DFT results

- RhAuCd4 in I422: SCAN DOS within ~0.2 eV of EF 0.197 states/eV per atom
- Mn4O5 in Cmcm: GGA-PBE (remark: not the ground state) theoretical density 5.319 g/cm3, mean distance to the closest neighbouring atom 2.013 Å, unit-cell edge length a 2.990 Å, lattice constant b 9.948 Å, c-axis lattice parameter 12.58 Å, average first-shell bond length around the Mn site 2.127 Å
- Si5C3Ge2 in Imm2, +2% biaxial strain in the (001) plane: PET-OMat-S (machine-learned potential) energy relative to the unstrained structure 7.131 meV per atom, avg. in-plane stress (+ = tension) 4.006 GPa
- CrZrO3 in Pnma: r²SCAN (remark: not the ground state) maximum site-projected spin moment 3.677 Bohr magnetons
- Mo3Co2Ni in Cmmm: GGA-PBEsol theoretical density 10.22 g/cm3, mean distance to the closest neighbouring atom 2.601 Å, unit-cell edge length a 3.699 Å, lattice constant b 11.07 Å, c-axis lattice parameter 3.684 Å, mean distance between the molybdenum site and the 14 closest atoms 2.763 Å
- HfZrSnO6 in P3m1: HSE calculated Eg^dir 4.459 eV
- HfMoV2S8 in P2/m: DFT-LDA ΔEf -1.02 eV per atom
- NiCuAl in F-43m: PET-OMat-S (machine-learned potential) cell volume per atom 14.3 Å3/atom
- Zr2RuNiSi2 in R-3m: DFT-LDA cell volume per atom 16.9 Å3/atom
- Bi2InGaO6 in R3: GGA-PBEsol CBM effective mass 0.45 m_e
- YAlO3 in R-3: SevenNet-0 (machine-learned potential) cell volume per atom 11.6 Å3/atom; vs expt.: YAlO3 (P63/mmc): volume 12.34 Å³/atom (diffraction)
- K2CoSe2 in Ibam: MACE-MPA-0 (machine-learned potential) (remark: not the ground state) ΔEf -0.75 eV per atom
- ordered Sn0.25Ge0.25Si0.5O2 in Pmmm: DFT-LDA ΔEf -2.50 eV per atom
- ordered Ta0.25Nb0.75Bi in Pmm2, -1% [001] uniaxial strain: GGA-PBE longest Bi–X distance (X = first-shell neighbor) 2.898 Å, avg. transverse strain εT 0.303 %
- ordered CoGe0.5Si2.5Pd in P4mm: MACE-MPA-0 (machine-learned potential) (remark: doubtful: it relaxed to a cell whose proportions differ from the given one's by over 8%) lowest q = 0 optical phonon frequency ν_opt (minus sign if imaginary) -83.03 cm^-1
- LuCu2In in Fm-3m, fixed LuAu2In cell: GGA-PBEsol DOS within ~0.2 eV of EF 0.424 states/eV per atom, average vF 7.227 10⁵ m/s
- ZrTaTi6Si8 in Pmm2, 4 GPa: MACE-MPA-0 (machine-learned potential) cell volume per atom 14.7 Å3/atom
- ordered Hf0.75Zr0.25S2 in C2/m, +1% [001] uniaxial strain: rev-vdW-DF2 direction-averaged hole mass mh (harmonic mean) 0.651 m_e, energy relative to the unstrained structure 0.958 meV per atom, longitudinal stress in uniaxial tension (+) or compression (−) 1.415 GPa
- Zr2VRu3Si3 in Amm2: GGA-PBEsol cell volume per atom 14.8 Å3/atom
- ordered Sr0.5Ba0.5PbS3 in I-42m, 2 GPa: DFT-LDA cell volume per atom 26.3 Å3/atom
- Ba2SrSn3O9 in P4/mmm, fixed Ba2SrTi3O9 cell: r²SCAN CBM effective mass 0.26 m_e
- VHfZrNbO8 in I-4, 4.5 GPa: AM05 magnetic moment per atom 0.17 μ_B/atom
- CdS in P63mc, biaxially strained by +1.5% in the (10-10) plane, cell otherwise fixed: GGA-PBEsol mean distance to the closest neighbouring atom 2.548 Å, shortest Cd–neighbor distance in the first coordination shell 2.548 Å, longest Cd–X distance (X = first-shell neighbor) 2.554 Å
- ordered Zr1.5Ti0.5N in Imma, ordered, space group Imm2: PET-MAD-S 1.6 (machine-learned potential) cell volume per atom 15.2 Å3/atom